Computed values

Crystal  Space group  System  Method  Remark  Result  measured
hcp elemental gadolinium(0001) surface  -  8.5 Å thick film  PBEsol  -  theoretical electronic band gap 0.00 eV  bulk Gd (α, P63/mmc): band gap 0 eV (a metal, no gap)
Na3SbO4  P2/c  -  PBE  -  average electron effective mass 0.38 m_0  -
marcasite-type chromium diantimonide(010) surface  -  3.4 Å thick film  r2SCAN  not the ground state  electron work function 4.78 eV  -
Co2 Fe5 Ni2 Pt1  P4mm, no. 99  Au dopant on a Fe site (AuFe) (next to 4 Co, 4 Fe and 4 Ni), 20% Au doping  PBEsol  -  lattice parameter a 2.686 Å; average distance from the impurity site to the 12 nearest atoms 2.701 Å; ΔV_atom/V_atom 5.102 %  -
B1 sodium hydride(110) surface  -  10.2 Å thick film  PBEsol  doubtful: it includes the strain energy of another functional's geometry  specific surface energy 0.50 J/m^2  -
Al4 Ga1 In1 N6  Cm, no. 8  -  LAK  doubtful: it includes the strain energy of another functional's geometry  ΔEf -1.15 eV atom⁻¹  -
O1 Te1 Zr1  P213, no. 198  -  MACE-MPA-0 (machine-learned potential)  -  Voigt–Reuss–Hill shear modulus 33.65 GPa; E_Hill 92.95 GPa; elastic stiffness c11 148.0 GPa; elastic stiffness c12 121.3 GPa; elastic stiffness c44 61.33 GPa; νH 0.381  -
Al2CS  Cm  neutral Al vacancy (3-fold site), under -1.6% of biaxial strain in the (11-20) plane (on the ordered crystal's own axes), 32-atom cell  PBEsol  doubtful  total magnetic moment per cell 1 Bohr magnetons  -
L12 LaPb3  Pm-3m  -  RPBE  doubtful: it includes the strain energy of another functional's geometry  ΔEf -0.42 eV atom⁻¹  formation enthalpy -229.3 kJ/mol (300 K, direct isoperibol calorimetry)
ordered Sc0.5In0.5N(110) surface  P4/mmm, no. 123  6.8 Å thick film  r2SCAN+rVV10  -  IP 3.87 eV  -
Al1 As5 Ga1 In3(010) surface  Cm, no. 8  4.2 Å thick film  PBEsol  -  electron affinity χ 3.64 eV  -
BiSbSeS2  -  sheet  LAK  -  average electron effective mass 0.18 m_0  -
N2 Ta1 W1(100) surface  Imm2, no. 44  4.3 Å thick film  r2SCAN  -  average nearest-neighbor distance 2.101 Å; geometric slab thickness excluding atomic radii 2.801 Å; minimum interatomic distance 2.076 Å  -
Ag1 Tl3  Fm-3m, no. 225  -  PBE+D3(BJ)  doubtful  density of states within about 0.4 eV of the Fermi energy 0.442 states/eV per atom  -
graphite (carbon)  P63/mmc, no. 194  2D slab, number of layers: 4  r2SCAN+rVV10  doubtful  electron work function 4.36 eV  C (graphene, P63/mmc): work function 4.6 eV (monolayer)
S1 Se1 W1  P-3m1, no. 164  2D slab, number of layers: 3  PBE+D3(BJ)  -  average nearest-neighbor distance 2.453 Å; thickness t measured between outermost atomic centres 15.75 Å; mean spacing of neighbouring layers 6.246 Å  -
fcc copper  -  -  PBEsol  -  V/N 11.3 Å³/atom  volume 11.81 Å³/atom (diffraction)
LaCuOSe  P4/nmm  Zr substituting for La, 1 in 8  SevenNet-l3i5 (machine-learned potential)  -  energy of substitution 1.57 eV  -
As2 Bi1 In6 P2 Sb1  C2, no. 5  -  PBEsol  -  In3PAsSb–In3PAsBi mixing energy (Imm2 endmembers as reference) 0.936 meV atom⁻¹  -
ordered PbS0.5Se0.5  R-3m, no. 166  neutral vacant S site (VS), 28-atom cell, μi = μi(pure element)  PBE  doubtful  formation enthalpy 1.78 eV  -
Nb1 O5 Ta1(010) surface  Cm, no. 8  5.8 Å thick film  PBEsol  -  electron affinity χ 3.77 eV  -
CuPt-ordered InAs0.5Sb0.5(11-20) surface  -  4.5 Å thick film  PET-OMAD-S (machine-learned potential)  -  specific surface energy 0.39 J/m^2  -
zinc monosulfide (ZnS)  R3m, no. 160  Br dopant on a S site (BrS), biaxial ε∥ = -1% on (111), doping level 1/16  PBE+D3(BJ)  -  theoretical widest gap in the density of states around EF 2.086 eV; theoretical highest occupied to lowest unoccupied eigenvalue gap 0.000 eV  undoped ZnS (zincblende, F-43m): band gap 3.8 eV (direct)
S3 Sn1 Sr1(010) surface  Pnma, no. 62  5.8 Å thick film  PBE  -  electron affinity χ 4.49 eV  -